First-principles data

Compound  Space group  System  Theory  Remark  Result  experiment
YCu₂O₄  C2/c  -  r2SCAN+U  -  largest atomic moment 0.64 μB; magnetisation 0.00 T; lead of parallel spins over the best other order -2 meV per magnetic atom  -
MgZnO2  Pna21  -  HSE06  -  magnetic moment 0.0 μB per atom  -
2H-MoSe₂  P6₃/mmc  -  HSE06  -  computed least direct gap 1.80 eV; computed band gap with spin-orbit coupling 1.57 eV  smallest direct gap 1.47 eV (single crystal, optical absorption), band gap 1.1 eV (n-type)
HgSb₂  P3̄m1  (011̄2) slab  r2SCAN+rVV10  perhaps lowered by a distortion  surface energy 0.5 J/m²  -
Bi12O16(AsO4)  I23  -  r2SCAN+rVV10  -  formation energy -1.4 eV per atom  -
Zr₂O₃  P3̄m1  -  r2SCAN  -  computed band gap 0.0 eV  -
RaLaY₄O₈  Pmn2₁  -  r2SCAN  -  formation energy -3.5 eV per atom  -
Hf4Cd4InB6  P3m1  -  r2SCAN  -  density 10.23 g/cm³; energy above competing phases 41 meV/atom; cohesive energy 5.27 eV/atom; states at Fermi level 0.24 per eV per atom  -
RbYHf2O6  P4/mmm  -  HSE06  -  computed least direct gap 4.86 eV  -
Sc₄Mg₃Si₂  P2/m  (001) slab  r2SCAN  -  surface energy 1.1 J/m²  -
ZrS₃  P2₁/m  -  HSE06  -  computed band gap 1.9 eV  optical gap 2.0 eV (rounded literature value)
SnB₃O₆  Pa3̄  -  r2SCAN  -  volume 15 Å³ per atom  -
Hf₅Si₃N  P6₃/mcm  (112̄2) slab  PBEsol  -  work function 3.8 eV  -
CsHgCl₃  P3₂  -  r2SCAN+rVV10  -  formation energy -1.5 eV per atom  -
Cu5TeS2  Cmc21  -  r2SCAN  -  formation energy -0.2 eV per atom  -
ordered ZnGa₁.₅Al₀.₅O₄  R3̄m  -  HSE06  -  computed band gap 4.7 eV  -